Calculated properties

Compound, Symmetry, Case, Method, Remark, Result, experiment
CdLaSn, P6₃/mmc, -, OFR2, -, mean atomic volume 27.1 A^3/atom, -
HfTaVSi₆, P2, -, BEEF-vdW, -, mean atomic volume 14.5 A^3/atom, -
chalcopyrite MgSiN₂, -, at 5 GPa, PET-MAD-S 1.6+D3(BJ) (machine-learned potential), without LO-TO splitting, highest-frequency Γ mode without LO–TO splitting 915 cm^-1, "MgSiN2 (wurtzite-derived orthorhombic, Pna21) at ambient pressure: highest zone-centre phonon = 1026 cm⁻¹ (powder, Raman)"
YScSn, P4/nmm, -, mBEEF, -, electronic density of states near the Fermi level (within about 0.2 eV) 0.674 states/eV per atom, -
Mo₂Ru₃Ir₂Rh, Amm2, -, LDA, -, calculated band gap 0.00 eV, -
RhPt₂Zn, Cmmm, -1.5% biaxial strain in the (001) plane, LDA, -, lowest optical phonon frequency at Γ (imaginary shown as negative) 68.73 cm^-1, -
HgZn₃S₂Se₂, P3m1, -, HSE, -, calculated band gap 1.81 eV, -
MgF2, Pbcn, -, evGW0@r2SCAN, -, calculated lowest direct bandgap 12.57 eV, MgF2 (P42/mnm): band gap = 12.4 eV (reflectance)
MnPd₂Pb, Fm3̄m, +1.2% biaxial strain in the (001) plane, TM, -, net spin moment 1.06 Bohr magnetons per atom, -
HgCN₂, P2₁/c, +1.5% biaxial strain in the (010) plane, CAM-B3LYP, -, calculated lowest direct bandgap 6.622 eV, -
Pd₂Ga₃, P3̄m1, -, HSE03, -, mean atomic volume 16.3 A^3/atom, -
CsIO₃, R3m, on the lattice of RbIO3, HSE, doubtful: two programs disagree under PBEsol, calculated lowest direct bandgap 4.100 eV, unstrained CsIO3 (R3m): band gap = 4.2 eV (powder)
TaSi₃C₄, P3m1, -, RPA@r2SCAN, -, E_f -0.11 eV/atom, -
YSb, P6₃/mmc, -, BLYP, doubtful: it relaxed to a cell whose proportions differ from the given one's by over 8%, electronic density of states near the Fermi level (within about 0.2 eV) 0.399 states/eV per atom; average Fermi velocity 3.503 10⁵ m/s, -
MgMoPd₆, P4/mmm, -, HSE, -, electronic density of states near the Fermi level (within about 0.2 eV) 0.228 states/eV per atom, -
RuIr₇, Fm3̄m, -, r²SCAN, -, intrinsic resistivity at 300 K 5.5 μΩ-cm, -
chalcostibite CuSbS₂, -, at 8 GPa, r²SCAN, -, "lowest optical phonon frequency at Γ (imaginary shown as negative) 25.34 cm^-1; lattice thermal conductivity at 300 K, averaged over x, y and z 4.523 W/(m K); direction-averaged lattice contribution to the thermal conductivity at 300 K with every element isotopically pure 4.545 W/(m K)", CuSbS2 (Pnma) at ambient pressure: thermal conductivity = 1.5 W/(m K) (300 K)
Zr₂CoSi₂, Immm, -, r²SCAN, -, mean atomic volume 15.8 A^3/atom, -
BeHg₃SeTe₃, R3m, -, PBE0, -, calculated lowest direct bandgap 0.719 eV, -
TiMnCoSn, F4̄3m, +3% biaxial strain in the (001) plane, PET-OMat-S (machine-learned potential), -, strain energy per atom 22.59 meV atom⁻¹; ⟨σ∥⟩ (tension positive) 8.144 GPa, -
c-BN, -, "-1.5% uniaxial strain along [111], other dimensions held", GGA-PBEsol, -, calculated lowest direct bandgap 8.669 eV, "BN (hexagonal (h-BN), P63/mmc): smallest direct gap = 6.45 eV (film, doped, 300 K, photocurrent excitation spectroscopy)"
Hg3ZnSe3Te, Pm, -, PET-OMat-S (machine-learned potential), -, Voigt–Reuss–Hill shear modulus 15.32 GPa; Young's modulus (Voigt–Reuss–Hill average) 40.90 GPa; isotropic Poisson ratio (VRH) 0.335; longitudinal wave speed cL in a polycrystal 2.960 km/s; transverse sound velocity vt of the polycrystalline aggregate 1.475 km/s; ΘD (elastic) 157.8 K, -
In3AlSb4, P3m1, -, GGA-PBEsol, doubtful, lattice contribution to the c-axis thermal conductivity at 300 K 6.861 W/(m K), -
In₂TaNbO₈, P2, -, HSE, -, B0 189 GPa, -
Sr₂YAgSe₄, P2/m, -, r²SCAN, -, lattice parameter along the a axis 7.332 angstrom; b-axis length 4.276 angstrom; lattice constant c 7.411 angstrom; mass per unit volume 5.224 g/cm^3; mean NN distance 2.947 angstrom; interaxial angle β in the conventional cell 109.8 °, -
Cs₂KRbCa₄Sb₄, I4mm, -0.5% uniaxial strain along [100], GGA-PBEsol, -, calculated band gap 1.53 eV, -
Ag₃AuTeSe, R3, +1.6% biaxial strain in the (0001) plane, r²SCAN, -, lowest optical phonon frequency at Γ (imaginary shown as negative) 41.41 cm^-1, -
Ga4AsP2Sb, I-4, -, GFN1-xTB (tight binding), -, Voigt–Reuss–Hill shear modulus 31.01 GPa; Young's modulus (Voigt–Reuss–Hill average) 79.93 GPa; maximum zone-centre vibrational frequency of the computational cell 310.9 cm^-1; mixing enthalpy with respect to I4̄2m Ga₄P₃Sb and I4̄2m Ga₄As₃Sb -9.499 meV atom⁻¹; isotropic Poisson ratio (VRH) 0.289; calculated Vickers hardness (empirical relation) 4.683 GPa, -
InCuHfSe₃, Cmcm, -, PET-OMat-S (machine-learned potential), -, Voigt–Reuss–Hill shear modulus 20.47 GPa; Young's modulus (Voigt–Reuss–Hill average) 51.76 GPa; isotropic Poisson ratio (VRH) 0.265; longitudinal wave speed cL in a polycrystal 3.034 km/s; transverse sound velocity vt of the polycrystalline aggregate 1.717 km/s; ΘD (elastic) 198.0 K, -
Ca₄Au₂SbP, P2/m, on the lattice of Ca4Au2AsP, PET-OMat-S (machine-learned potential), without LO-TO splitting, highest-frequency Γ mode without LO–TO splitting 261 cm^-1, -
Mo₄S₇Te, R3m, -, r²SCAN, without LO-TO splitting, highest-frequency Γ mode without LO–TO splitting 441 cm^-1, -
hawleyite (CdS), -, -, r²SCAN, -, "lattice thermal conductivity at 300 K, averaged over x, y and z 15.82 W/(m K); direction-averaged lattice contribution to the thermal conductivity at 300 K with every element isotopically pure 16.72 W/(m K)", "CdS (phase not stated): thermal conductivity = 0.16 W/(cm K) (300 K, lattice part)"